{"compound": "In5AlP2As4", "space_group": "Pm", "system": "Si-for-As substitution (site 2 of 4), on 1 of 8 sublattice sites", "method": "LAK", "remark": "doubtful: it includes the strain energy of another functional's geometry", "substitutional energy [eV]": 1.93}
{"compound": "Cd3SSeTe", "space_group": "Imm2", "system": "(100) face, film thickness 4.4 Å", "method": "PBE0@PBE", "EA [eV]": 3.20}
{"compound": "Re2C", "space_group": "P63/mmc", "system": "(10-10) surface, 7.4 Å film", "method": "PBEsol", "WF [eV]": 4.76}
{"compound": "t-HfO2", "system": "(100) face, film thickness 7.1 Å", "experiment": "bulk HfO2 (monoclinic, P21/c): smallest direct gap 5.61 eV (powder, 300 K, diffuse reflectance)", "method": "optB88-vdW", "calculated Eg (direct) [eV]": 3.953}
{"compound": "Sb2S3", "space_group": "C2/m", "experiment": "Sb2S3 (amorphous, orange): formation enthalpy -36 kcal/mol (298 K)", "method": "rVV10", "remark": "doubtful: it includes the strain energy of another functional's geometry", "ΔHf [eV atom⁻¹]": -0.33}
{"compound": "MgZnCl4", "space_group": "P2/m", "system": "two-dimensional structure, number of layers: 1", "method": "HSE06", "calculated Eg (direct) [eV]": 6.225}
{"compound": "Sc2InAlN4", "space_group": "C2/m", "system": "(010) surface, 6.4 Å film", "method": "PBE", "mean distance to the closest neighbouring atom [Å]": 2.019, "film thickness t from the outermost nuclear positions [Å]": 4.913, "shortest interatomic distance [Å]": 1.892}
{"compound": "HfZrN2", "space_group": "P-6m2", "system": "Ti-for-Zr substitution, on 1 of 9 sublattice sites", "method": "PBEsol", "substitutional energy [eV]": 0.48}
{"compound": "LiAlF4", "system": "(110) film, about 9 Å thick, with Br for the outermost F", "method": "PBEsol", "mean distance to the closest neighbouring atom [Å]": 1.790, "out-of-plane distance between the outermost atoms [Å]": 9.918, "distance from a substituted site to the nearest host atom in the film [Å]": 2.267}
{"compound": "Ag2PdSn", "space_group": "Pmmn", "system": "(100) face, film thickness 7.0 Å", "method": "LDA", "γ_surf [J/m^2]": 1.08}
{"compound": "Ti2ZrCN2", "space_group": "P3m1", "system": "(11-20) face, film thickness 6.2 Å", "method": "PBEsol", "γ_surf [J/m^2]": 3.05}
{"compound": "Si2C3", "space_group": "I-4m2", "method": "PBE", "lattice parameter along the a axis [Å]": 2.984, "unit cell dimension c [Å]": 21.44}
{"compound": "InGaS2", "space_group": "R3m", "system": "sheet, 3 layers", "method": "LDA", "remark": "doubtful", "ionisation energy [eV]": 6.37}
{"compound": "Co2NiSi6", "space_group": "P-3m1", "system": "As substituting for Si (next to 4 Co), 1 in 24", "method": "PET-OMat-S (machine-learned potential)", "substitutional energy [eV]": 0.81}
{"compound": "GeSiO4", "space_group": "Cmmm", "system": "(010) face, film thickness 6.2 Å", "method": "vdW-DF-cx", "γ_surf [J/m^2]": 1.21}
{"compound": "MgCd2C3N6", "space_group": "C2/m", "system": "(010) face, film thickness 15.5 Å", "method": "HSE06@PBE", "calculated Eg [eV]": 3.36}
{"compound": "In", "system": "(110) slab, ~15 Å thick", "method": "PBE", "electronic DOS in a window of about ±0.2 eV centered on the Fermi energy [states/eV per atom]": 0.441}
{"compound": "Ag", "system": "substitutional Zn dopant, on 1 of 27 sublattice sites", "method": "PET-OMAD-S (machine-learned potential)", "substitutional energy [eV]": -0.15}
{"compound": "In2GaAlP4", "space_group": "P3m1", "system": "(11-20) surface, 8.1 Å film", "method": "PET-OMat-S (machine-learned potential)", "γ_surf [J/m^2]": 0.55}
{"compound": "Fe3Al2Si3", "space_group": "P-1", "system": "(100) face, film thickness 8.4 Å", "method": "BLYP", "remark": "doubtful: it includes the strain energy of another functional's geometry", "γ_surf [J/m^2]": 1.75}
{"compound": "Zr3Ti3NiAl2", "space_group": "Amm2", "method": "LDA", "cell volume per atom [Å3/atom]": 17.3}
{"compound": "LiSbO2", "space_group": "P4mm", "system": "sheet, 3 layers", "method": "LDA", "remark": "doubtful", "ionisation energy [eV]": 4.45}
{"compound": "YNbO4", "space_group": "P21", "system": "(100) face, film thickness 15.6 Å", "experiment": "bulk YNbO4 (C2/c): band gap 4.1 eV (powder, absorption edge and luminescence excitation)", "method": "PBE0@PBE", "calculated Eg [eV]": 5.43}
{"compound": "KAgTe", "space_group": "P4/nmm", "system": "(100) face, film thickness 14.2 Å", "method": "PBE", "remark": "doubtful: it includes the strain energy of another functional's geometry", "γ_surf [J/m^2]": 0.23}